Computed values

Within GW (G0W0@PBE), Ga4 S2 Se1 Te1 (P3m1) is found to have a calculated Eg (direct) of 1.333 eV.

Within PET-OMat-S (machine-learned potential), PtAg (P-6m2) (+2.25% uniaxial strain along [0001]) is found to have an E(ε) − E(0) of 4.766 meV atom⁻¹ and a uniaxial stress σ (positive in tension) of 4.076 GPa.

Within MACE-MPA-0 (machine-learned potential), O7 Sc1 Si2 Y1 (C2/c) (33% unlike-species pairs, C2 ordering) is found to have a formation energy per atom of -3.35 eV per atom.

Within TPSS, a 2D slab of As1 Bi1 S3 (remark: doubtful: it includes the strain energy of another functional's geometry) is found to have a formation energy per atom of -0.21 eV per atom.

Within PBE+U, NaMoV5O15 (Cm) is found to have a volume per atom of 13.2 Å³/atom.

Within HSE06@PBE, Al1 B1 N2 (P3m1) (+1.5% (0001) biaxial strain) is found to have a calculated bandgap energy of 5.74 eV.

Within GGA-PBEsol, cubic double perovskite Sr2CrReO6 (remark: doubtful) is found to have an a-axis lattice constant of 7.766 Å, a calculated density of 7.224 g cm⁻³, a ⟨dNN⟩ of 2.095 Å, a shortest Sr–neighbor distance in the first coordination shell of 2.746 Å and a longest Sr–X distance (X = first-shell neighbor) of 2.746 Å. In the lab, it shows a = 7.815 Å (powder, X-ray diffraction).

Within r2SCAN meta-GGA, Nb1 Si4 Ti1 (Pmma) is found to have a calculated bandgap energy of 0.00 eV.

Within DFT-LDA, Pt3Al4 (C2/m) (remark: doubtful: it includes the strain energy of another functional's geometry) is found to have a formation energy per atom of -0.91 eV per atom.

Within GGA-PBEsol, Co1 Cu3 Pt3 (Imm2) (+0.75% (001) biaxial strain) is found to have an a-axis lattice constant of 2.684 Å, a unit-cell parameter b of 3.711 Å, a unit-cell parameter c of 18.46 Å, a calculated density of 15.08 g cm⁻³, a ⟨dNN⟩ of 2.494 Å and a shortest Co–neighbor distance in the first coordination shell of 2.464 Å.

TiO2 (P3221) was studied in GGA-PBEsol, where its calculated density equals 2.244 g cm⁻³, its ⟨dNN⟩ equals 1.808 Å, its a-axis lattice constant equals 5.713 Å, its unit-cell parameter c equals 6.274 Å and its Ti-site bond length averaged over the 4 nearest neighbours equals 1.808 Å. Experiment gives TiO2 (rutile, P42/mnm) a density of 4.2 g/cm³ (293 K).

spinel MgAl2S4 was studied in GGA-PBEsol, where its calculated density equals 2.621 g cm⁻³, its ⟨dNN⟩ equals 2.413 Å, its a-axis lattice constant equals 10.15 Å and its Mg-site bond length averaged over the 4 nearest neighbours equals 2.409 Å.

Within r2SCAN meta-GGA, CoSe (P63/mmc) (-3.6% uniaxial strain along [0001], other dimensions held) is found to have an electronic density of states near the Fermi level (within about 0.2 eV) of 0.775 states/eV per atom, an E(ε) − E(0) of 11.88 meV atom⁻¹ and a uniaxial stress σ (positive in tension) of -7.787 GPa.

Within GGA-PBE, O8 Si1 Sn2 Ti1 (C2/m) is found to have a harmonic mean of the directional hole effective masses of 1.661 m_0.

Co1 Ni1 O2 (R-3m) (at the lattice parameters of PtCoO2) was studied in GGA-PBE (remark: doubtful), where its electronic density of states near the Fermi level (within about 0.2 eV) equals 0.567 states/eV per atom.

Within GGA-PBEsol, K1 La1 O6 Ti2 (Amm2) (-1% uniaxial strain parallel to [100]) (remark: doubtful) is found to have a harmonic mean of the directional hole effective masses of 1.208 m_0.

Within GGA-PBEsol, Al1 Ni2 W1 (Fm-3m) (pressurized to 16 GPa) is found to have a minimum optical phonon frequency ω_min at the Γ point (imaginary modes negative) of 183.9 cm-1.

Ta2W3CN4 (P-6m2) (-2% biaxial strain in the (11-20) plane) was studied in GGA-PBEsol, where its volume per atom equals 10.2 Å³/atom.

Ag9InSn2 (P-6m2) was studied in optB88-vdW, where its electronic density of states near the Fermi level (within about 0.4 eV) equals 0.312 states/eV per atom.

Within SevenNet-l3i5 (machine-learned potential), Co3 Cu2 Ni3 (P-4m2) is found to have a bulk modulus K of 204 GPa.

Within MACE-MPA-0 (machine-learned potential), Cu5 In3 O4 (Pm) is found to have a formation energy per atom of -0.52 eV per atom.

Within GGA-PBE, ZrVC2 (R-3m) is found to have an a-axis lattice constant of 3.144 Å, a unit-cell parameter c of 15.34 Å, a calculated density of 6.306 g cm⁻³ and a ⟨dNN⟩ of 2.184 Å.

Within MACE-MPA-0 (machine-learned potential), Ca1 Cd4 Sb4 Sr1 (P-3m1) ((0001) biaxial strain, ε∥ = +1%, ε⊥ = 0) is found to have an E(ε) − E(0) of 1.822 meV atom⁻¹ and a mean biaxial stress (tension positive) of 0.938 GPa.

La3 N3 O4 Si2 (I-4m2) was studied in SevenNet-0 (machine-learned potential), where its GH equals 93.92 GPa, its E_VRH equals 239.5 GPa, its elastic stiffness c11 equals 293.1 GPa, its elastic stiffness c12 equals 174.6 GPa, its elastic stiffness c13 equals 126.6 GPa and its elastic stiffness c33 equals 205.1 GPa.

Al2 Ga1 N2 P1 (P21) (+1% uniaxial strain parallel to [100]) was studied in GGA-PBE (remark: doubtful), where its harmonic mean of the directional hole effective masses equals 0.480 m_0.

C1 Si1 (P3m1) was studied in GGA-PBE, where its harmonic mean of the directional hole effective masses equals 0.566 m_0. Experimentally, C1 Si1 (6H, P63mc) has a hole mass of 1 m_e (single overall value).

Within GGA-PBEsol, Sc4N3F3 (C2) is found to have an a-axis lattice constant of 10.13 Å, a unit-cell parameter b of 5.103 Å, a unit-cell parameter c of 5.658 Å, a calculated density of 3.655 g cm⁻³, a ⟨dNN⟩ of 2.067 Å and a lattice parameter β (conventional cell) of 120.0 °.

Within GFN1-xTB (tight binding), Al1 In3 N4 (Pm) is found to have a θD from the mean sound velocity of 317.9 K.

Within SevenNet-l3i5 (machine-learned potential), Mg1 O6 Sn2 Te1 (Fm-3m) (remark: without LO-TO splitting) is found to have a highest phonon wavenumber at q = 0 (without LO–TO splitting) of 761 cm-1.

Within GGA-PBE, Cd1 Mg1 O3 Zn1 (Cm) (-3% (001) biaxial strain) is found to have an a-axis lattice constant of 11.90 Å, a unit-cell parameter b of 3.291 Å, a unit-cell parameter c of 8.371 Å, a calculated density of 5.199 g cm⁻³, a ⟨dNN⟩ of 2.015 Å and a shortest Zn–neighbor distance in the first coordination shell of 1.974 Å.

Within r2SCAN+D3(BJ), Au1 Bi1 F4 (Cmmm) (remark: doubtful) is found to have a harmonic mean of the directional hole effective masses of 2.747 m_0.

Ba1 O6 Sr1 Ti2 (P4/mmm) (strained +3% in shear between [110] and [001]) was studied in GGA-PBEsol, where its E(ε) − E(0) equals 3.669 meV atom⁻¹ and its shear stress σs equals 3.319 GPa.